Computed values

Ta1 W7 (Immm) | GGA-PBEsol | incompressibility: 309 GPa
δ-gallium selenide (P63mc) | rVV10 | incompressibility: 31 GPa; vs lab value: GaSe (P-6m2): bulk modulus 35.5 GPa (synchrotron X-ray diffraction in a diamond anvil cell)
cubic perovskite lithium tantalate | HSE06 | incompressibility: 219 GPa; vs lab value: LiTaO3 (R3c): bulk modulus 124.6 GPa (single crystal, 298 K, constant E, Reuss value from measured single-crystal elastic constants)
Al2 Nb1 Ni4 Sc1 (P-6m2) | r²SCAN | incompressibility: 155 GPa
Mo2 Ni1 (I4/mcm) | PET-OMat-S (machine-learned potential) | incompressibility: 228 GPa
Ca1 H2 Se2 (P-3m1), keeping the CaH2S2 lattice | rVV10 | incompressibility: 38 GPa
H1 K1 O3 S1 (P-1) | MACE-MPA-0 (machine-learned potential) | incompressibility: 17 GPa
Cr1 Cu2 (I4/mmm) | GGA-PBEsol | incompressibility: 146 GPa